First-principles data

| formula | symmetry | theory | atomic volume [Å^3/atom] | experiment |
|---|---|---|---|---|
| lithium niobite (LiNbO$_{2}$) | - | DFT-r2SCAN | 9.5 | volume = 9.66 Å³/atom (diffraction) |
| LaBi$_{22}$MoAs$_{8}$Se$_{24}$ | No. 1 | r2SCAN+rVV10 | 29.6 | - |
| Y$_{7}$Cu$_{16}$TaO$_{32}$ | No. 3 | r2SCAN+U | 10.7 | - |
| CuSi$_{2}$N$_{3}$ | No. 36 | DFT-r2SCAN | 9.9 | - |
| spinel Ni$_{2}$GeO$_{4}$ | - | r2SCAN+U+rVV10 | 9.9 | - |
| BaY$_{2}$O$_{4}$ | No. 62 | DFT-HSE06 | 15.5 | - |
| SrZnPbAs$_{2}$ | No. 166 | rev-vdW-DF2 | 26.4 | - |
| Cs$_{3}$LiAg$_{2}$TeS$_{2}$ | No. 63 | HSE06+D3 | 29.6 | - |
| Hf$_{4}$Zr$_{2}$Sn$_{3}$N$_{4}$ | No. 156 | DFT-r2SCAN | 15.9 | - |
| Ba$_{3}$TiS$_{5}$ | No. 140 | DFT-r2SCAN | 27.9 | volume = 27.40 Å³/atom (diffraction) |
| BaMgSi | No. 129 | optB86b-vdW | 27.6 | volume = 27.88 Å³/atom (diffraction) |
| Tl2NbV5O16 | P-1 | DFT-r2SCAN | 15.1 | - |